Calculated properties

Formula, Symmetry, System, Method, Remark, Result, lab value
ThBaRb2Se4, P2/m, -, PET-OMat-S (machine-learned potential), -, "isotropic shear modulus μ (Hill approximation) 15.72 GPa; Young's modulus (Voigt–Reuss–Hill average) 39.58 GPa; ν (Hill average) 0.259; polycrystalline longitudinal elastic wave velocity v_l 3.152 km/s; speed of sound (shear waves, polycrystal) 1.798 km/s; Debye characteristic temperature from elastic data 179.3 K", -
AlP, P42/mnm, +1.5% uniaxial strain along [001], PET-OMAD-S (machine-learned potential), -, V/N 22 Å3/atom, -
Cu2Nb3, I4/mmm, at p = 4 GPa, PBEsol, without LO-TO splitting, top zone-centre optical mode 262 1/cm, -
Cu2LaP2, P-3m1, -, HSE03, -, calculated VBM–CBM gap 0.0 eV, -
VNbC, Cmmm, -, r2SCAN, -, formation enthalpy -0.5 eV per atom, -
AlB4N5, Imm2, (001)-plane biaxial strain: +1%, GFN1-xTB (tight binding), -, V/N 7 Å3/atom, -
L12 Ni3Cr, -, "ε = +2% along [001], all other strain components zero", r2SCAN, without LO-TO splitting, top zone-centre optical mode 280 1/cm, -
CsO (caesium peroxide), Cmce, -, DD-RSH-CAM, -, calculated VBM–CBM gap 5.3 eV, -
Na2B2ZrO6, R-3m, -, HSE06, -, calculated minimum direct band gap 5.152 eV, -
Mg2PbS2Se, Cmc21, -, OFR2, -, CBM effective mass 0.49 m₀, -
In3AlPNSb2, Pm, -, HSE06, doubtful: the cell and its end members may not have kept one structure, enthalpy of mixing ΔH_mix from the Pm end members In3AlP2Sb2 and In3AlN2Sb2 74.43 meV/atom, -
LuLi3As2, P-3m1, -, vdW-DF2, -, V/N 18 Å3/atom, -
AgPtHf, I4mm, -, HSE06, without LO-TO splitting, top zone-centre optical mode 185 1/cm, -
AlB2-type titanium diboride, -, (10-10)-plane biaxial strain: +2.4%, PET-MAD-S 1.6 (machine-learned potential), -, V/N 9 Å3/atom, unstrained TiB2 (P6/mmm): volume 8.59 Å³/atom (diffraction)
Ba3GeS4O, R3m, -, HSE06, doubtful: it includes the strain energy of another functional's geometry, enthalpy of mixing ΔH_mix from the P-43m end members Ba3GeO5 and Ba3GeS5 -4.340 meV/atom, -
CaB2O4 (calcium metaborate), Cccm, -, PBEsol, -, V/N 10 Å3/atom, CaB2O4 (Pccn): volume 10.35 Å³/atom (diffraction)